Calculated properties

CuAu-ordered Ga₂PAs
functional: GLLB-SC
remark: doubtful
conduction-band effective mass: 0.10 m₀

EuTl₂ [P6₃/mmc, hexagonal]
functional: LAK
theoretical energy band gap: 0.00 eV

InBN2 [P3m1]
functional: GGA-PBE
conduction-band effective mass: 0.18 m₀

TaCuS₂ [P6₃mc, hexagonal]
functional: vdW-DF-cx
electronic density of states near the Fermi level (within about 0.4 eV): 0.052 states/eV per atom

HfZr2MoC2N2 [Pm], 2 + 2 superlattice
functional: r²SCAN
formation energy from the elements: -0.86 eV atom⁻¹

Pb₄GeCSn₂ [P3m1, trigonal], 1:1 superlattice
functional: GGA-PBEsol
electronic density of states near the Fermi level (within about 0.4 eV): 0.446 states/eV per atom

Pt₂NiPdGe₄ [Pm, monoclinic], 1:1 superlattice
functional: SevenNet-l3i5 (machine-learned potential)
volume: 16.0 Å³/atom

WS2, sheet, two layers, turned 180°, S over W
functional: SCAN
CBM depth below vacuum: 4.00 eV

TaNbC [P3m1, trigonal]
functional: GGA-PBE
formation energy from the elements: -0.61 eV atom⁻¹

ZrSSe, isolated sheet, double layer, interlayer rotation 180°, S at the Se top site
functional: HSEsol
remark: doubtful
CBM depth below vacuum: 5.30 eV

Cd₂MgZnO₄ [P4̄m2, tetragonal], 1:1 superlattice
functional: GGA-PBEsol
hole conductivity effective mass (directional harmonic mean): 0.298 m₀
Voigt–Reuss–Hill shear modulus: 26.89 GPa
Hill Young's modulus EH: 74.94 GPa
C11: 168.4 GPa
C12: 70.62 GPa
C13: 109.4 GPa

NaAgAuAs [Amm2, orthorhombic], 1:1 superlattice
functional: PW91
electronic density of states near the Fermi level (within about 0.4 eV): 0.126 states/eV per atom

CuAgPdSn [Pm, monoclinic], 1:1 superlattice
functional: PET-OMat-S (machine-learned potential)
formation energy from the elements: -0.17 eV atom⁻¹

CsKSn₂I₆ [P4/mmm, tetragonal], 2:2 superlattice
functional: PET-OMat-S+D3(BJ) (machine-learned potential)
volume: 47.2 Å³/atom

TaNb5C3N3 [P31m], 1 + 1 superlattice
functional: DFT-LDA
electronic density of states near the Fermi level (within about 0.4 eV): 0.405 states/eV per atom

BiSbSTe2, sheet
functional: HSE06@PBE
remark: doubtful
ionization energy: 5.31 eV

GaSe, sheet, two layers, parallel, Se over Se
functional: rVV10
CBM depth below vacuum: 4.21 eV

RbNaLi₂Se₄ [P6̄m2, hexagonal], 1:1 superlattice
functional: PET-OMAD-S+D3(BJ) (machine-learned potential)
formation energy from the elements: -0.74 eV atom⁻¹

InSe, isolated sheet
functional: r²SCAN+D3(BJ)
ionization energy: 6.30 eV

1T-TiSe2 [P-3m1]
functional: PBE+D3(BJ)
ρ: 5.559 g/cm3
mean nearest-neighbour (NN) spacing: 2.541 Å
cell parameter a: 3.481 Å
unit-cell parameter c: 5.857 Å
Ti–neighbour distance averaged over the 6 closest atoms: 2.541 Å
experimental value: density = 5.26 g/cm³ (hexagonal), a = 3.535 Å (CdI2 type)

hcp Pd [P63/mmc]
functional: GGA-PBEsol
volume: 14.7 Å³/atom
experimental value: Pd (Fm-3m): volume = 14.71 Å³/atom (diffraction)

In₄Sb₃P [P4̄3m, cubic]
functional: PET-OMAD-S (machine-learned potential)
volume: 32.1 Å³/atom

WSTe, isolated sheet
functional: r²SCAN+D3(BJ)
formation energy from the elements: -0.36 eV atom⁻¹

3R-MoSSe [R3m, rhombohedral]
functional: LAK
hole conductivity effective mass (directional harmonic mean): 0.718 m₀

AgAuPdSn [Pmn2₁, orthorhombic]
functional: GGA-PBE
remark: doubtful: it includes the strain energy of another functional's geometry
formation energy from the elements: -0.18 eV atom⁻¹

CoCuAs4 [P-1]
functional: GGA-PBE
formation energy from the elements: -0.07 eV atom⁻¹

GaS, isolated sheet, double layer, interlayer rotation 180°, S at the Ga top site
functional: PBE+D3(BJ)
theoretical Eg (direct): 2.180 eV

Cu₆PdRhN₂ [P4/mmm, tetragonal], 2:2 superlattice
functional: GGA-PBEsol
remark: doubtful
electronic density of states near the Fermi level (within about 0.4 eV): 0.411 states/eV per atom

InGaAl₂O₆ [Cm, monoclinic], 1:1 superlattice
functional: revPBE
hole conductivity effective mass (directional harmonic mean): 3.464 m₀

InAlN2 [Cm]
functional: PBE+D3
volume: 13.1 Å³/atom

BaCaAl₄Pb₂Si₂ [P3m1, trigonal], 1:1 superlattice
functional: r²SCAN
electronic density of states near the Fermi level (within about 0.4 eV): 0.239 states/eV per atom

Bi₂Te₂Se, isolated sheet, 2L, parallel, top-layer Te over bottom-layer Se
functional: PBE+D3(BJ)
interlayer binding energy of the bilayer: 0.427 J/m^2